Calculations on cubic cesium lead chloride with PET-OMat-S+D3(BJ) (machine-learned potential) yield an atomic volume of 36 Å^3/atom. Measurements on CsPbCl3 (Pm-3m) find a volume of 35.22 Å³/atom (diffraction).
Calculations on rhombohedral ordered LuGa0.5Al0.5O3 (R3, #146) with r²SCAN yield an atomic volume of 11 Å^3/atom.
Calculations on tetragonal ordered Hf0.5Zr0.25Ti0.25O2 (I-4, #82) with PBEsol yield an atomic volume of 11 Å^3/atom.
With MACE-MPA-0 (machine-learned potential), we obtain for monoclinic Hf2TiSi3O12 (P2, #3) an atomic volume of 16 Å^3/atom.
Calculations on cubic SrF2 (Fm-3m) with PBEsol yield an atomic volume of 16 Å^3/atom. Experimentally, SrF2 (Fm-3m) has a volume of 15.54 Å³/atom (diffraction).
Calculations on Na3PN2O6 (Imm2) with r²SCAN yield an atomic volume of 14 Å^3/atom.
With PBEsol, we obtain for rhombohedral ScNbC2 (R-3m, #166) an atomic volume of 11 Å^3/atom.
With r²SCAN, we obtain for orthorhombic LiGe2N3 (Cmc21, #36) an atomic volume of 11 Å^3/atom.
With PET-OMat-S (machine-learned potential), we obtain for monoclinic In4AlGaN6 (Cm, #8) an atomic volume of 14 Å^3/atom.
With PBE+D3(BJ), we obtain for rhombohedral BiSbBr6 (R3, #146) an atomic volume of 34 Å^3/atom.
Calculations on L12 TaCo3 with PBEsol yield an atomic volume of 12 Å^3/atom. As measured, it has a volume of 12.36 Å³/atom (diffraction).
With MACE-MPA-0 (machine-learned potential), we obtain for tetragonal LaZnO2 (P4/mmm, #123) an atomic volume of 14 Å^3/atom.